First-principles data

At the PET-OMAD-S (machine-learned potential) level, In₃As₂Sb (P3m1) shows a B0 of 47 GPa.
According to hybrid DFT (HSE06), manganese chloride (C2/m) ((001)-plane biaxial strain: -3%) has a net magnetization of 0.00 μB/atom.
According to DFT (r2SCAN), CuZnO₂ (copper zinc oxide) (P6̄m2) (remark: doubtful: it includes the strain energy of another functional's geometry) has a ΔEf of -1.08 eV/atom.
At the PBE+U level, Cs₂K₄Mn₂O₅ (cesium potassium manganese oxide) (P4₂/mnm) shows a max. atomic spin moment ms of 4.400 μ_B.
According to DFT (PBE), Sn3SiGe4 (P-43m) (+1.6% biaxial strain in the (001) plane) has an average volume per atom of 28.2 Å3/atom.
At the rigid-ion Morse (force field) level, argutite (germania) (+6.75% shear, axes [100] and [001]) shows a strain energy of 22.60 meV atom⁻¹ and a tangential stress of 11.36 GPa.
According to DFT (PBEsol), BST50 (Fm3̄m) (uniaxial [111] strain of +0.75%) has an average volume per atom of 12.3 Å3/atom.
According to DFT (r2SCAN), the Y-Pb compound YPb₃ (Pm3̄m) has a mass density of 10.27 g/cc, a mean nearest-neighbour (NN) spacing of 3.438 angstrom, a cell length a of 4.862 angstrom and a mean distance d_avg of the 12 nearest atoms from the Pb site of 3.438 angstrom. Measurements on YPb3 (Pm-3m) find a = 4.823 Å (diffraction).
At the AM05 level, LuYO₃ (lutetium yttrium oxide) (P3m1) (uniaxial [112̄0] strain of -0.5%) shows a calculated band-gap energy of 4.37 eV.
At the HSE06@PBE level, Al₄TeSeS₂ (P3m1) (at 6 GPa) shows a calculated Eg (direct) of 2.111 eV.
At the GLLB-SC level, vacancy-ordered double perovskite rubidium hexabromostannate (remark: doubtful) shows a hole effective mass mh* harmonically averaged over directions of 1.515 m_0.
At the DFT (PBE) level, a 2D sheet of VPt₂S₆ (vanadium platinum sulfide) (same cell size and shape as VPt₂Se₆) shows a mean nearest-neighbour (NN) spacing of 2.428 angstrom, a thickness between the outermost atoms of 2.509 angstrom and a mean distance d_avg of the 3 nearest atoms from the S site of 2.432 angstrom.
At the DFT (r2SCAN) level, wurtzite magnesium telluride (P6₃mc) (+1% biaxial strain parallel to (0001), zero out-of-plane strain) shows an electron band mass of 0.19 m_0.
At the DFT (PBEsol) level, HfV₂TiSi₈ (hafnium vanadium titanium silicide) (Cm) ((001)-plane biaxial strain: +0.5%) shows a D(E) averaged from about 0.4 eV below to about 0.4 eV above EF of 0.473 states/eV per atom, a strain energy of 0.488 meV atom⁻¹ and an average of the two in-plane principal stresses (tension taken as positive) of 1.152 GPa.
According to DFT (PBEsol), Cu₂WO₄ (copper tungsten oxide) (Fd3̄m) (remark: doubtful) has a static dielectric constant of 14.1.
According to MACE-MPA-0+D3(BJ) (machine-learned potential), a 2D sheet of molybdenum diselenide has a softest optical mode frequency at q = 0 (negative if unstable) of 154.1 cm⁻¹.
According to DFT (PBEsol), ZrSi₅Ge₆ (Cm) has a ΔEf of 0.08 eV/atom.
At the DFT (LDA) level, chalcopyrite MgSiP2 (I-42d) (+3% biaxial strain in the (001) plane) shows an electron band mass of 0.36 m_0.
At the hybrid DFT (HSE06) level, Cr2TiS4 (C2/m) (+1% uniaxial strain along [001]) shows a net magnetization of 0.86 μB/atom.
According to GFN1-xTB (tight binding), ordered Si₀.₅Ge₀.₅ (Pmma) (+1.8% shear, axes [010] and [100]) has a softest optical mode frequency at q = 0 (negative if unstable) of 82.18 cm⁻¹.
According to DFT (PBE), Li2O (Pn-3m) has an average volume per atom of 12.3 Å3/atom. As measured, Li2O (Fm-3m) has a volume of 8.26 Å³/atom (diffraction).
According to DFT (PBEsol), Cs₄Au₆S₅ (cesium gold sulfide) (P31m) (uniaxial [0001] strain of +0.5%) has a softest optical mode frequency at q = 0 (negative if unstable) of 21.54 cm⁻¹, an average high-frequency dielectric constant of 4.593, a long-wavelength refractive index n∞ averaged over polarisation directions of 2.143 and a ne − no of -0.282.
At the DFT (PBE) level, Ge7Si3 (R3m) (+1.5% uniaxial strain along [0001]) shows an average volume per atom of 23.1 Å3/atom.
At the DFT (PBE) level, Fe2NbGe2 (Pbcm) shows an average volume per atom of 13.9 Å3/atom.